{"compound": "rhombohedral Ni3La", "space_group": "R-3m", "method": "PBE", "volume [Å³ per atom]": 15.4, "expt.": "volume 15.56 Å³/atom (diffraction)"}
{"compound": "hexagonal AlPt2Lu", "space_group": "P6_3/mmc", "method": "r2SCAN", "volume [Å³ per atom]": 17.9}
{"compound": "orthorhombic BiEuO4", "space_group": "Fddd", "method": "r²SCAN+rVV10", "volume [Å³ per atom]": 13.1}
{"compound": "rhombohedral Bi3Sb", "space_group": "R3m", "method": "r²SCAN+rVV10", "volume [Å³ per atom]": 34.3}